Formula & Space group & System & Theory & Remark & Result & expt. \\
\hline
AlCu2InO4 & C2/m & - & r2SCAN meta-GGA & - & lattice parameter a 11.52 Å; b-axis lattice constant 3.053 Å; unit cell dimension c 5.414 Å; crystallographic density Dx 5.865 g/cc; mean NN distance 1.888 Å; conventional-cell β 98.21 degrees & - \\
primitive-mixed CuAu Cu2S4SnZn & - & - & r2SCAN meta-GGA & - & lattice parameter a 5.405 Å; unit cell dimension c 5.424 Å; crystallographic density Dx 4.605 g/cc; mean NN distance 2.320 Å; minimum distance from Sn to its nearest neighbors 2.441 Å; first-shell Sn bond distance (max.) 2.441 Å & Cu2S4SnZn (kesterite, I-4): density = 4.56 g/cm³ \\
Br2Cd3ClSb & Pm & - & DFT (PBEsol) & - & lattice parameter a 7.381 Å; b-axis lattice constant 4.674 Å; unit cell dimension c 7.521 Å; crystallographic density Dx 4.196 g/cc; mean NN distance 2.624 Å; conventional-cell β 93.65 degrees & - \\
In2Sn & P63/mmc & - & r2SCAN meta-GGA & doubtful: the k-mesh, or the interpolation on it, may be too coarse & lattice parameter a 5.466 Å; unit cell dimension c 6.244 Å & - \\
In5N4P & R3m & - & r2SCAN meta-GGA & - & lattice parameter a 3.635 Å; unit cell dimension c 45.47 Å; crystallographic density Dx 6.330 g/cc; mean NN distance 2.197 Å; minimum distance from N to its nearest neighbors 2.144 Å; first-shell N bond distance (max.) 2.208 Å & - \\
Cd2GeSe4 & I-42m & +1.6% biaxial strain in the (001) plane & r2SCAN meta-GGA & - & lattice parameter a 6.264 Å; unit cell dimension c 10.34 Å; crystallographic density Dx 5.019 g/cc; mean NN distance 2.453 Å; minimum distance from Se to its nearest neighbors 2.367 Å; first-shell Se bond distance (max.) 2.666 Å & - \\
Co2Fe & C2/c & -1.2% uniaxial deformation along [010] & DFT (PBEsol) & - & lattice parameter a 7.378 Å; b-axis lattice constant 4.256 Å; unit cell dimension c 4.770 Å; crystallographic density Dx 9.022 g/cc; mean NN distance 2.440 Å; minimum distance from Co to its nearest neighbors 2.440 Å & - \\
GaIrS & Pmn21 & - & r2SCAN meta-GGA & - & lattice parameter a 2.924 Å; b-axis lattice constant 5.437 Å; unit cell dimension c 6.149 Å; crystallographic density Dx 9.988 g/cc; mean NN distance 2.351 Å & - \\
Ba3O7Ti2 & Fmm2 & -1.5% uniaxial deformation along [010] & r2SCAN meta-GGA & - & lattice parameter a 5.727 Å; b-axis lattice constant 20.92 Å; unit cell dimension c 5.750 Å; crystallographic density Dx 5.976 g/cc; mean NN distance 2.110 Å; minimum distance from Ba to its nearest neighbors 2.704 Å & - \\
Fe3La2Si6Y & C2/m & - & r2SCAN meta-GGA & - & lattice parameter a 6.779 Å; b-axis lattice constant 11.73 Å; unit cell dimension c 5.742 Å; crystallographic density Dx 5.558 g/cc; mean NN distance 2.506 Å; conventional-cell β 113.1 degrees & - \\
C2CoN2S2 & C2/m & pressure: 2 GPa & r2SCAN+rVV10 & - & lattice parameter a 10.46 Å; b-axis lattice constant 3.593 Å; unit cell dimension c 5.770 Å; crystallographic density Dx 2.762 g/cc; mean NN distance 1.414 Å & C2CoN2S2 (C2/m) at ambient pressure: density = 1.955 g/cm³; C2CoN2S2 (C2/m): a = 10.612, b = 3.709, c = 6.14 Å (1.5 K, neutron powder diffraction, on the paper's own axes) \\
Al5P3Sb2 & R3m & - & r2SCAN meta-GGA & - & lattice parameter a 4.064 Å; unit cell dimension c 50.05 Å; crystallographic density Dx 3.280 g/cc; mean NN distance 2.443 Å & - \\
AlLiO8Se2 & C2/m & - & r2SCAN meta-GGA & - & lattice parameter a 8.010 Å; b-axis lattice constant 5.315 Å; unit cell dimension c 6.525 Å; crystallographic density Dx 3.827 g/cc; mean NN distance 1.683 Å; conventional-cell β 92.52 degrees & - \\
CdCu2SSnTe3 & Cm & pressure: 1.5 GPa & r2SCAN meta-GGA & - & lattice parameter a 8.516 Å; b-axis lattice constant 8.539 Å; unit cell dimension c 7.277 Å; crystallographic density Dx 5.936 g/cc; mean NN distance 2.448 Å; minimum distance from Cu to its nearest neighbors 2.269 Å & - \\
Ba4Cl4ISb & Cm & - & r2SCAN meta-GGA & - & lattice parameter a 19.16 Å; b-axis lattice constant 4.930 Å; unit cell dimension c 8.257 Å; crystallographic density Dx 4.004 g/cc; mean NN distance 3.201 Å; conventional-cell β 91.52 degrees & - \\
InSe4Ta & P2/c & - & DFT (PBEsol) & - & lattice parameter a 5.846 Å; b-axis lattice constant 7.639 Å; unit cell dimension c 6.484 Å; crystallographic density Dx 7.028 g/cc; mean NN distance 2.560 Å; conventional-cell β 93.54 degrees & - \\